Computed values

Task: estimate the r2SCAN result for Sc4Ge2O4Te (I4/mmm, No. 139).
Answer: bulk modulus B0 103 GPa

Task: estimate the r2SCAN result for the β′-MgAg (111) surface.
Answer: surface formation energy 1.08 J/m^2

Task: estimate the r2SCAN result for PbBi4Nb2O11Te (Pmc21).
Answer: calculated density 8.47 g/cc, energy relative to competing phases 12 meV per atom and cohesive energy 4.91 eV per atom

Task: estimate the r2SCAN result for the YScNbN3 (01-12) surface (P3m1, No. 156).
Answer: surface formation energy 1.27 J/m^2

Q: What does r2SCAN give for Hf7SiO16 (F-43m)?
A: The bulk modulus B0 is 241 GPa.

Q: What does r²SCAN+rVV10 give for 3R-WSe2?
A: The calculated density is 9.13 g/cc, the energy relative to competing phases is -612 meV per atom and the cohesive energy is 5.21 eV per atom.
When WSe2 (P63/mmc) is measured, the cohesive energy is 5.13 eV per atom (heats of formation). When WSe2 (hexagonal, P63/mmc) is measured, the density is 9 g/cm³.

Task: estimate the r2SCAN result for Ga2PTe (P-3m1, No. 164).
Answer: calculated density 4.78 g/cc, energy relative to competing phases 57 meV per atom and cohesive energy 3.26 eV per atom

Q: What does r2SCAN give for NiRh3O6 (R3)?
A: The calculated density is 7.49 g/cc, the energy relative to competing phases is 13 meV per atom, the cohesive energy is 4.76 eV per atom and the total density of states (TDOS) at EF is 0.45 per eV per atom.

Q: What does OFR2 give for CoNi2 (Immm, No. 71)?
A: The max. atomic moment is 1.82 Bohr magnetons, the saturation magnetization is 1.12 T, the magnitude of the spin polarization at the Fermi level is 62 % and the min(E_non-FM) − EFM is 74 meV per magnetic atom.

Q: What does PBEsol give for the Os4AlSi3 (001) surface (P4/mmm, No. 123)?
A: The surface formation energy is 2.46 J/m^2.

Task: estimate the PBEsol result for the Mo6IrSi (321) surface (Pm-3, No. 200).
Answer: surface formation energy 3.18 J/m^2

Q: What does r²SCAN, of the electrons alone, at long wavelengths give for TlInSe2 (R-3m, No. 166)?
A: The birefringence magnitude is 0.471 and the refractive index is 3.285.
Experiment gives TlInSe2 (I4/mcm) a refractive index of 2.99 (at 1150 nm, in the basal plane, Sellmeier fit to earlier ellipsometry data).